DFT results

LiBi₄Nb₃O₁₄ (C2/c, #15)
functional: HSE06 hybrid DFT
calculated widest gap near the Fermi level: 4.095 eV
calculated gap between filled and empty levels: 4.095 eV
measured: band gap = 3.0 eV

ScInAl₂N₄ (P3m1, #156), neutral missing Al atom (site 3 of 4), supercell size: 48 atoms
functional: MN15
remark: doubtful
calculated widest gap near the Fermi level: 2.446 eV

Zn₂GeTe₄ (I4̄2m, #121)
functional: r2SCAN50
calculated widest gap near the Fermi level: 3.515 eV
calculated gap between filled and empty levels: 3.515 eV

CdHg₂ZnTe₄ (P4̄m2, #115)
functional: HSE06 hybrid DFT
calculated widest gap near the Fermi level: 0.765 eV
calculated gap between filled and empty levels: 0.765 eV

MgCdSeTe (R3m, #160), Hg substituting for Cd, 1 out of 16
functional: WC
calculated widest gap near the Fermi level: 0.928 eV
calculated gap between filled and empty levels: 0.928 eV

orthorhombic dibarium silicate, Sr substituting for Ba (7-fold site), 1 out of 8
functional: HSE06 hybrid DFT
calculated widest gap near the Fermi level: 6.458 eV
calculated gap between filled and empty levels: 6.458 eV

H₄CdCN₂OCl₂ (P1̄, #2), Br substituting for Cl (2-fold site), 1 out of 8
functional: rVV10
remark: doubtful: the cell isn't fully relaxed
calculated widest gap near the Fermi level: 3.173 eV
calculated gap between filled and empty levels: 3.173 eV

In₈As₇Sb (P4̄m2, #115), neutral Sb-on-As antisite defect (site 3 of 3), supercell size: 32 atoms
functional: PBE0
calculated widest gap near the Fermi level: 0.672 eV
calculated gap between filled and empty levels: 0.672 eV

PtS4F (P-1), Br substituting for F, 1 in 4
functional: GW (G0W0 from r2SCAN)
calculated widest gap near the Fermi level: 2.699 eV
calculated gap between filled and empty levels: 2.699 eV

CsBeCuS₂ (Cmme, #67)
functional: rVV10
calculated widest gap near the Fermi level: 1.723 eV
calculated gap between filled and empty levels: 1.723 eV

ilmenite-type magnesium metagermanate (R3̄, #148), Au substituting for Mg, 1 out of 8
functional: B3LYP
calculated widest gap near the Fermi level: 2.301 eV
calculated gap between filled and empty levels: 0.000 eV
net spin moment of the cell: 1 μB
largest spin moment on one atom: 0.505 μB
measured: undoped MgGeO3 (Pbca): optical gap = 5.68 eV (polycrystal, 295 K, diffuse reflectance)

KPbIrH₆ (P3m1, #156)
functional: HSE06 hybrid DFT
calculated widest gap near the Fermi level: 2.760 eV
calculated gap between filled and empty levels: 2.760 eV

Hf₂PtS₃Se₃, neutral missing S atom (site 2 of 3) in a sheet, supercell size: 27 atoms
functional: HSE06 hybrid DFT
calculated widest gap near the Fermi level: 0.707 eV
calculated gap between filled and empty levels: 0.707 eV

TaNbV₂O₁₀ (P1, #1)
functional: HSE06 hybrid DFT
calculated widest gap near the Fermi level: 3.339 eV
calculated gap between filled and empty levels: 3.339 eV

Ca₈AuBi₅ (I4̄, #82)
functional: DFT (PBEsol)
calculated widest gap near the Fermi level: 0.494 eV
calculated gap between filled and empty levels: 0.494 eV

orthorhombic CuGeO3 (Pmma), Bi substituting for Ge, 25% Bi
functional: DFT-LDA
remark: not the ground state
calculated widest gap near the Fermi level: 1.061 eV
calculated gap between filled and empty levels: 0.000 eV
measured: undoped CuGeO3 (orthorhombic chain germanate, Pmma): band gap = 3.5 eV (optical absorption)

SnGe5S3Te3 (P1), Al substituting for Ge (site 3 of 5), 1 in 10
functional: HSE06 hybrid DFT
calculated widest gap near the Fermi level: 0.403 eV
calculated gap between filled and empty levels: 0.000 eV

Cd₄SSeTe₂ (I4̄2m, #121), Cl substituting for Se, 1 out of 4
functional: DFT (PBEsol)
calculated widest gap near the Fermi level: 0.425 eV
calculated gap between filled and empty levels: 0.000 eV

Pb₅SnS₅Te (P3m1, #156)
functional: HSE06 hybrid DFT
calculated widest gap near the Fermi level: 0.359 eV
calculated gap between filled and empty levels: 0.359 eV

AgBiSnS₄ (Imma, #74), Ti substituting for Sn, 1 out of 4
functional: GW (G0W0 from r2SCAN)
calculated widest gap near the Fermi level: 0.714 eV
calculated gap between filled and empty levels: 0.714 eV

Na₄Ag₂SbBi (Amm2, #38), neutral Bi-on-Na antisite defect (site 2 of 2), supercell size: 32 atoms
functional: RS-DDH
calculated widest gap near the Fermi level: 0.516 eV
calculated gap between filled and empty levels: 0.516 eV

rhombohedral lanthanum gallium oxide, Sc substituting for Ga, 1 out of 6
functional: SG4
calculated widest gap near the Fermi level: 3.954 eV
calculated gap between filled and empty levels: 3.954 eV
measured: undoped LaGaO3 (orthorhombic perovskite, Pnma): band gap = 4.4 eV

CuRhSiS₄ (Imma, #74), neutral missing Rh atom, supercell size: 56 atoms
functional: DFT (PBEsol)
calculated widest gap near the Fermi level: 0.675 eV
calculated gap between filled and empty levels: 0.000 eV

Mg₂Cd₄SeTe₅ (Pmm2, #25), neutral missing Te atom (site 2 of 5), supercell size: 24 atoms
functional: DD-r2SCANH
calculated widest gap near the Fermi level: 2.153 eV
calculated gap between filled and empty levels: 2.153 eV